compound; symmetry; case; method; remark; result; observed
Tl2TeCl6; Fm-3m; -2% [001] uniaxial strain; LDA; -; electron effective mass 0.42 m_e; -
GeSn7; P-43m; -1.6% uniaxial strain along [110]; PBEsol+D3(BJ); -; density of states within about 0.2 eV of the Fermi level 0.076 states/eV per atom; -
AgIn; R-3m; -; PBE; -; volume 21.6 Å³/atom; -
fluorite ThO2; -; -; PET-MAD-S 1.6 (machine-learned potential); -; volume 14.7 Å³/atom; volume 14.57 Å³/atom (diffraction)
AlYO3; P3m1; -; SevenNet-0 (machine-learned potential); -; "elastic constant C44 30.29 GPa; Poisson's ratio (Hill average) 0.258; longitudinal speed of sound in a polycrystal 4.990 km/s; transverse speed of sound in a polycrystal 2.850 km/s; elastic Debye temperature 402.6 K"; "AlYO3 (Pnma): longitudinal speed of sound 8.127 km/s (isotropic value from measured K); AlYO3 (perovskite structure, Pnma): transverse speed of sound 4.57 km/s (polycrystal)"
ordered Ca0.5Sr0.5PtO3; P-6m2; -; mBJ; -; theoretical band gap 2.82 eV; -
ZrRuSiN; R3m; -; r²SCAN; -; volume 14.4 Å³/atom; -
Ba2Mn2Sb3Bi; Immm; -; PET-OMat-S (machine-learned potential); -; lowest optical phonon at the zone centre (negative if imaginary) -74.03 cm⁻¹; -
Pt4GeSi; C2/m; -; PET-OMat-S (machine-learned potential); -; volume 16.4 Å³/atom; -
ordered Sn0.125Si0.875; P2_1/m; +0.8% [001] uniaxial strain; GFN1-xTB (tight binding); -; volume 23.0 Å³/atom; -
CdLiBi; P4/nmm; -; PBEsol; -; "density 7.968 g/cm³; mean distance to the nearest neighbour 2.967 Å; lattice constant a 4.424 Å; lattice constant c 6.991 Å; mean distance from the Cd site to its 9 nearest neighbours 3.061 Å"; -
InGaSeTe; Ima2; +1% biaxial strain in the (001) plane; MACE-MPA-0 (machine-learned potential); -; "energy relative to the unstrained cell 0.912 meV/atom; mean in-plane stress, positive in tension 0.486 GPa"; -
ordered Hf0.25Ti0.75O2; C222; -; PBEsol; -; "lattice constant a 5.412 Å; lattice constant b 9.852 Å; lattice constant c 5.419 Å; density 5.173 g/cm³; mean distance to the nearest neighbour 1.941 Å; shortest distance from O to its first shell of neighbours 1.912 Å"; -
W6ZnSiSe6; P-6; [0001] axis strained by +2.25%, remaining dimensions unchanged; PET-MAD-S 1.6 (machine-learned potential); -; "energy relative to the unstrained cell 7.208 meV/atom; uniaxial stress, positive in tension 5.179 GPa"; -
AgAu2; Immm; -4.5% (001) biaxial strain; LDA; without LO-TO splitting; highest zone-center phonon 176 cm-1; -
trigonal Li2ZrF6; -; -1% (0001) biaxial strain; RPBE; -; theoretical band gap 6.97 eV; -
ScV3As5; P-62m; at 6 gigapascals; revPBE; -; magnetic moment 0.26 μB/atom; -
Li2AgSn; F-43m; -; PW91; -; volume 17.9 Å³/atom; volume 17.58 Å³/atom (diffraction)
Pb3SiGe4; P-43m; -; PBE; -; bulk modulus 41 GPa; -
Y2PdZnSn4; P4/mmm; -; PBE; -; density of states within about 0.2 eV of the Fermi level 0.424 states/eV per atom; -
LaFe3Sn2; P6/mmm; -; WC; -; "density of states within about 0.2 eV of the Fermi level 0.894 states/eV per atom; spin polarisation near the Fermi level -19.17 %; largest spin moment on one atom 2.291 μB"; -
AgRu; P-6m2; -; PBEsol; -; "density 11.62 g/cm³; mean distance to the nearest neighbour 2.700 Å; lattice constant a 2.700 Å; lattice constant c 4.727 Å; mean distance from the Ru site to its 12 nearest neighbours 2.766 Å"; -
MnS; Cmc2_1; +0.5% [001] uniaxial strain; vdW-DF-cx; -; largest spin moment on one atom 4.080 μB; unstrained MnS (α, Fm-3m): ordered moment 5 μB (for Mn, 4.2 K)
SnSeTe; P3m1; -; PBE+D3(BJ); -; "density of states within about 0.2 eV of the Fermi level 0.506 states/eV per atom; mean Fermi velocity 7.201 10⁵ m/s"; -
Al4PN3; P-43m; -; PET-OMAD-S (machine-learned potential); -; volume 12.7 Å³/atom; -
ScInN2; P-1; -; PW91; doubtful: it includes the strain energy of another functional's geometry; formation energy -0.80 eV/atom; -
BaSr2Ru3O9; P4/mmm; -; PBEsol; -; formation energy -1.89 eV/atom; -
H2NiO2; P-3m1; -; vdW-DF-C09; without LO-TO splitting; highest zone-center phonon 3457 cm-1; highest zone-centre phonon 3634 cm⁻¹ (powder, FTIR spectroscopy)
GaAl2BN4; P1; -; PBE; doubtful: the cells may differ in a second way, such as a distortion that only some of them made, so their differences needn't come from the stated change; "density 3.901 g/cm³; mean distance to the nearest neighbour 1.676 Å; lattice constant a 5.173 Å; lattice constant b 5.534 Å; lattice constant c 6.737 Å"; -
La2CuMg; P4/mmm; -; PBE; -; "density 5.477 g/cm³; mean distance to the nearest neighbour 3.238 Å; lattice constant a 3.783 Å; lattice constant c 7.747 Å; mean distance from the Mg site to its 14 nearest neighbours 3.605 Å"; -
MnCuTe2; P-3m1; under +4.5% shear between [11-20] and [0001]; PBE; -; theoretical band gap 0.00 eV; -
Lu2Ge2O5; P-3m1; at 2 gigapascals; PBEsol; -; electron effective mass 0.34 m_e; -